Calculated properties

When LuCu3Fe4O12 (space group Im-3) is calculated with r2SCAN+U, the m<sub>e</sub>* is 13.00 m_0. When La<sub>8</sub>NiRh<sub>5</sub> (space group I-4) is calculated with DFT (r2SCAN), the La 5d PDOS at E<sub>F</sub> (states/eV/La atom) is 0.66, the La 4f PDOS at E<sub>F</sub> (states/eV/La atom) is 0.065, the Ni 3d PDOS at E<sub>F</sub> (states/eV/Ni atom) is 0.20 and the Rh 4d PDOS at E<sub>F</sub> (states/eV/Rh atom) is 0.18. We ran DFT (r2SCAN) on YCr<sub>2</sub>Fe<sub>10</sub> (space group Immm) and found that its per-atom electron population of the occupied Y(4d) states is 2.4, its Y 4d-band center vs. E<sub>F</sub> (occupied states) is -2.33 eV, its per-atom electron population of the occupied Cr(3d) states is 5.1, its Cr 3d-band center vs. E<sub>F</sub> (occupied states) is -2.02 eV, its per-atom electron population of the occupied Fe(3d) states is 6.7 and its Fe 3d-band center vs. E<sub>F</sub> (occupied states) is -2.48 eV. We ran DFT (r2SCAN) on LaMnRuSi<sub>2</sub> (space group I-4m2) and found that its La 5d PDOS at E<sub>F</sub> (states/eV/La atom) is 0.37, its La 4f PDOS at E<sub>F</sub> (states/eV/La atom) is 0.047, its Mn 3d PDOS at E<sub>F</sub> (states/eV/Mn atom) is 0.23, its Ru 4d PDOS at E<sub>F</sub> (states/eV/Ru atom) is 0.38 and its Si 3p PDOS at E<sub>F</sub> (states/eV/Si atom) is 0.13. We ran DFT (r2SCAN) on MnPaSeS<sub>2</sub> (space group P2<sub>1</sub>/m) and found that its m<sub>e</sub>* is 14.00 m_0. When Ca2Ni3SnGe (space group Pmma) is calculated with DFT (r2SCAN), the elastic stiffness C44 is 26.2 GPa, the elastic stiffness C55 is 54.7 GPa and the elastic stiffness C66 is 52.3 GPa. We ran DFT (r2SCAN) on HfTi<sub>2</sub>Ni<sub>2</sub>Pd<sub>2</sub>As<sub>4</sub> (space group Pm) and found that its per-atom electron population of the occupied Hf(5d) states is 3.1, its Hf 5d-band center vs. E<sub>F</sub> (occupied states) is -3.33 eV, its per-atom electron population of the occupied Ti(3d) states is 2.9, its Ti 3d-band center vs. E<sub>F</sub> (occupied states) is -2.25 eV, its per-atom electron population of the occupied Ni(3d) states is 8.9 and its Ni 3d-band center vs. E<sub>F</sub> (occupied states) is -2.22 eV. We ran r2SCAN+rVV10 on La8P3NTe4 (space group R-3m) and found that its electric field gradient V<sub>zz</sub> at P is -0.49 ×10²¹ V/m², its (V<sub>xx</sub> − V<sub>yy</sub>)/V<sub>zz</sub> at the P site is 0.69, its electric field gradient V<sub>zz</sub> at N is 0.19 ×10²¹ V/m², its (V<sub>xx</sub> − V<sub>yy</sub>)/V<sub>zz</sub> at the N site is 0.00, its magnitude of the N quadrupole coupling constant is 0.093 MHz and its highest ν<sub>NQR</sub>(N) is 0.070 MHz. When C<sub>3</sub>H<sub>7</sub>N<sub>3</sub>O<sub>4</sub>S (space group P2<sub>1</sub>/c) is calculated with r2SCAN+rVV10, the per-atom electron population of the occupied C(2p) states is 2.6, the DOS-weighted average of E − E<sub>VBM</sub> over occupied C 2p states is -5.37 eV, the per-atom electron population of the occupied H(1s) states is 0.6, the DOS-weighted average of E − E<sub>VBM</sub> over occupied H 1s states is -6.43 eV, the per-atom electron population of the occupied O(2p) states is 4.7 and the DOS-weighted average of E − E<sub>VBM</sub> over occupied O 2p states is -3.75 eV. We ran r2SCAN+U on MnCr3(PO4)6 (space group P1) and found that its elastic stiffness C11 is 144 GPa, its elastic stiffness C12 is 17.8 GPa, its elastic stiffness C13 is 43.9 GPa, its elastic stiffness C22 is 137 GPa, its elastic stiffness C23 is 45.8 GPa and its elastic stiffness C33 is 101 GPa. We ran DFT (r2SCAN) on Y<sub>2</sub>Ti<sub>2</sub>O<sub>7</sub> (space group Cmc2<sub>1</sub>) and found that its average Bader charge of Y is 2.29 e, its average Bader charge of Ti is 2.29 e and its average Bader charge of O is -1.31 e. We ran DFT (r2SCAN) on La<sub>2</sub>Pt<sub>2</sub>Cu (space group Immm) and found that its ε′(633 nm) is 0.08 and its imaginary dielectric function ε<sub>2</sub>(633 nm) is 17. When Y<sub>2</sub>B<sub>5</sub> (space group P2<sub>1</sub>/c) is calculated with DFT (r2SCAN), the bulk resistivity times mean free path along the axis where the product is largest is 48.3 ×10⁻¹⁶ Ω m². When Ca<sub>2</sub>MgIrO<sub>6</sub> (space group C2/m) is calculated with DFT (r2SCAN), the hull distance is 20 meV atom⁻¹, the energy of cohesion is 5.30 eV/atom, the ρ<sub>calc</sub> is 5.66 g cm⁻³ and the spin-orbit-corrected formation energy per atom is -2.305 eV/atom. When MgZrO<sub>3</sub> (space group R3c) is calculated with r2SCAN shifted to the HSE06 gap, the photon energy hν at the 1 per micron onset of direct absorption is 6.47 eV, the computed optical absorption onset relative to E<sub>g</sub> is 0.01 eV, the photon energy hν at the 10 per micron onset of direct absorption is 6.59 eV, the direct contribution to the absorption coefficient at 589 nm is 0.00 per μm and the theoretical maximum power conversion efficiency of a 0.5 μm thick solar cell from direct absorption is 0.0 %. When hexagonal Ti<sub>6</sub>Sn<sub>5</sub> is calculated with DFT (r2SCAN), the bulk resistivity times mean free path along the axis where the product is largest is 31.8 ×10⁻¹⁶ Ω m². We ran DFT (r2SCAN) on V<sub>10</sub>Fe (space group C2/m) and found that its volume is 13 A^3/atom. When TlSrCeCl<sub>6</sub> (space group P-31c) is calculated with r2SCAN+U, the magnetic moment on the cerium atom is 0.99 Bohr magnetons. When Pu<sub>2</sub>O<sub>2</sub>S (space group P-3m1) is calculated with DFT (r2SCAN), the electron density-of-states effective mass is 4.9 m_0, the conduction-band effective DOS at 300 K is 2.8e+20 cm^-3, the energy difference from the first conduction band to the next with the same spin is 0.05 eV, the hole mass is 3.3 m_0, the m*<sub>DOS</sub>,h is 3.6 m_0 and the hole effective density of states (Nv) at 300 K is 1.7e+20 cm^-3. When Ti<sub>5</sub>VCo<sub>4</sub> (space group P4/mmm) is calculated with DFT (r2SCAN), the per-atom electron population of the occupied Ti(3d) states is 3.0, the Ti 3d-band center vs. E<sub>F</sub> (occupied states) is -2.06 eV, the per-atom electron population of the occupied V(3d) states is 4.0, the V 3d-band center vs. E<sub>F</sub> (occupied states) is -1.20 eV, the per-atom electron population of the occupied Co(3d) states is 7.8 and the Co 3d-band center vs. E<sub>F</sub> (occupied states) is -2.56 eV. When Sc3Pd3Ge2Si (space group P-62m) is calculated with DFT (r2SCAN), the modulus of rigidity (G) is 66.6 GPa, the E is 172 GPa, the transverse contraction ratio is 0.29, the ρ<sub>calc</sub> is 6.90 g cm⁻³, the bulk modulus is 135 GPa and the A<sub>U</sub> is 0.21. We ran DFT (r2SCAN) on PdAuF<sub>6</sub> (space group P-1) and found that its T<sub>N</sub> is 15 K, its T<sub>MF</sub> is 21 K, its Curie–Weiss temperature is 7.6 K, its total magnon bandwidth W<sub>mag</sub> is 22 meV, its maximum magnon velocity v<sub>max</sub> is 5.5 km/s and its slowest magnon speed is 1.4 km/s. When Ba<sub>2</sub>CaB<sub>6</sub>O<sub>12</sub> (space group R-3c) is calculated with hybrid DFT (HSE06), the computed electronic band gap is 6.8 eV. As measured, Ba2CaB6O12 (R-3) has an optical gap of 6.97 eV (single crystal, UV transmission cutoff). When Ca<sub>2</sub>NiIr<sub>2</sub> (space group Immm) is calculated with DFT (r2SCAN), the Ca 3d PDOS at E<sub>F</sub> (states/eV/Ca atom) is 0.12, the Ni 3d PDOS at E<sub>F</sub> (states/eV/Ni atom) is 0.54 and the Ir 5d PDOS at E<sub>F</sub> (states/eV/Ir atom) is 0.50.